Calculated properties

manganese(II) hydride (Pbcn), at the lattice parameters of MgH₂ / HSE06 / highest spin magnetic moment among all atomic sites: 4.548 μ_B
Ba2FeF6 (I4/mmm) / mBEEF / highest spin magnetic moment among all atomic sites: 3.709 μ_B; vs observed: ordered moment 3.46 μB (for Fe, 4.2 K)
Na2FeGeS4 (C2), spins up-up-down / LDA+U / highest spin magnetic moment among all atomic sites: 3.305 μ_B / relative energy ΔE (FM start = 0): -1.930 meV per Fe atom
Bi₂FeCoO₈ (Cmmm), (100) in-plane biaxial strain of +1.5% / optPBE-vdW (remark: doubtful: the result may owe much to the strain of another method's geometry) / highest spin magnetic moment among all atomic sites: 1.797 μ_B
Lu4Sc2IrO12 (P1) / PBEsol / highest spin magnetic moment among all atomic sites: 1.264 μ_B
Bi₂Eu₂Yb₂O (I4/mmm) / HSE06 (remark: 4f moments left out) / highest spin magnetic moment among all atomic sites: 6.723 μ_B
C₈H₂₄Cl₂CuN₄O₈ (P1̄) / TM / highest spin magnetic moment among all atomic sites: 0.559 μ_B
NiSnCl6 (R-3) / SCAN+rVV10 / highest spin magnetic moment among all atomic sites: 1.607 μ_B
MnAg₂SeO₆ (R3), up-up-down magnetic order / CAM-B3LYP / highest spin magnetic moment among all atomic sites: 2.888 μ_B / ΔE vs. the calculation with initially parallel spins: 0.320 meV per Mn atom
Ba3NiNb2O9 (P-3m1), -2.25% uniaxial strain along [11-20], other dimensions held / r2SCAN / highest spin magnetic moment among all atomic sites: 1.679 μ_B / E_strained − E_unstrained: 6.537 meV/atom / uniaxial normal stress (compression negative): -6.583 GPa; vs observed: unstrained Ba3NiNb2O9 (P-3m1): ordered moment 1.81 μB (for Ni, 2 K, neutron powder diffraction)
manganese(II) carbodiimide (P6₃/mmc) / r2SCAN-L (remark: not the ground state) / highest spin magnetic moment among all atomic sites: 4.480 μ_B
wolframite-type nickel(II) molybdate, uniaxially strained by +0.8% along [010] / r2SCAN / highest spin magnetic moment among all atomic sites: 1.640 μ_B / E_strained − E_unstrained: 0.319 meV/atom / uniaxial normal stress (compression negative): 1.387 GPa; vs observed: unstrained NiMoO4 (C2/m): ordered moment 1.45 μB (for Ni, 1.5 K, neutron powder diffraction)
U4Te3O4 (I4/mmm), +1.5% uniaxial strain along [001] / r2SCAN / highest spin magnetic moment among all atomic sites: 2.516 μ_B
C6H18Cr2N12 (R-3), at 1 GPa / DD-RSH-CAM / highest spin magnetic moment among all atomic sites: 3.030 μ_B
MnRb₂CsO₄ (I4̄), at the lattice parameters of CsRb₂ReO₄ / r2SCAN / highest spin magnetic moment among all atomic sites: 1.699 μ_B
CuSr₂F₈ (C2/m) / r2SCAN / highest spin magnetic moment among all atomic sites: 0.589 μ_B
C6H8Cl6Cu2N4 (P-1), -1.6% biaxial strain in the (001) plane / LDA (remark: not the ground state) / highest spin magnetic moment among all atomic sites: 0.064 μ_B
VCuLiF₆ (P312) / HSE06 (remark: doubtful) / highest spin magnetic moment among all atomic sites: 1.713 μ_B
VTe2 (P63mc), at 1 GPa / r2SCAN+rVV10 (remark: doubtful) / highest spin magnetic moment among all atomic sites: 1.571 μ_B
monoclinic ferric niobate (P2/c), (001) in-plane biaxial strain of -1% / PBEsol / highest spin magnetic moment among all atomic sites: 3.961 μ_B / E_strained − E_unstrained: 2.281 meV/atom / direction-averaged in-plane stress σ_ip (positive for tension): -3.142 GPa
MoAg2 (Immm) / LDA (remark: doubtful) / highest spin magnetic moment among all atomic sites: 0.598 μ_B
NiBaS₂O₈ (R3̄) / PBEsol / highest spin magnetic moment among all atomic sites: 1.623 μ_B / median of the optical transition energies: 10.54 eV
K2MnGeF6 (R-3), -2% biaxial strain in the (0001) plane / PBEsol / highest spin magnetic moment among all atomic sites: 4.498 μ_B / E_strained − E_unstrained: 3.986 meV/atom / direction-averaged in-plane stress σ_ip (positive for tension): -1.821 GPa
manganese monotelluride (I4̄m2) / optB86b-vdW / highest spin magnetic moment among all atomic sites: 4.037 μ_B; vs observed: MnTe (hexagonal NiAs type, P63/mmc): ordered moment 4.8 μB (for Mn, neutron diffraction)